HfS2 (P42/mnm) was studied in PET-OMat-S (machine-learned potential), where its average volume per atom equals 23 Å³/atom.
Na$_2$ClI (R$\bar{3}$m, rhombohedral) was studied in RPBE, where its average volume per atom equals 31 Å³/atom.
SnSiO$_4$ (Ima2, orthorhombic) was studied in MACE-MPA-0 (machine-learned potential), where its average volume per atom equals 24 Å³/atom.
AgNaNiF4 (I4mm) was studied in SevenNet-0 (machine-learned potential), where its average volume per atom equals 14 Å³/atom.
Within PBE, Ni$_5$Te$_8$ (C2/m, monoclinic) is found to have an average volume per atom of 22 Å³/atom.
Ru$_7$B$_3$ (P6$_3$mc, hexagonal) (-1% biaxial strain in the (10-10) plane) was studied in PBEsol, where its average volume per atom equals 11 Å³/atom. When unstrained Ru7B3 (P63mc) is measured, the volume is 11.37 Å³/atom (diffraction).
Sr$_2$HfSnO$_6$ (P4/mmm, tetragonal) was studied in SevenNet-0 (machine-learned potential), where its average volume per atom equals 14 Å³/atom.
Within PET-OMAD-S (machine-learned potential), Sn$_2$GePb$_5$ (Pmm2, orthorhombic) is found to have an average volume per atom of 37 Å³/atom.
Within GFN1-xTB (tight binding), Al$_4$PAs$_2$Sb (Pm, monoclinic) is found to have an average volume per atom of 22 Å³/atom.
MnTiO$_3$-II (at 2 GPa) was studied in PBEsol, where its average volume per atom equals 10 Å³/atom. Measurements on MnTiO3 (R-3) at ambient pressure find a volume of 10.89 Å³/atom (diffraction).
Within PET-MAD-S 1.6 (machine-learned potential), LuAuGe (P63mc) is found to have an average volume per atom of 20 Å³/atom. In the lab, it shows a volume of 19.68 Å³/atom (diffraction).
Within GFN1-xTB (tight binding), wurtzite BAs (P63mc) is found to have an average volume per atom of 13 Å³/atom. Experimentally, BAs (F-43m) has a volume of 13.63 Å³/atom (diffraction).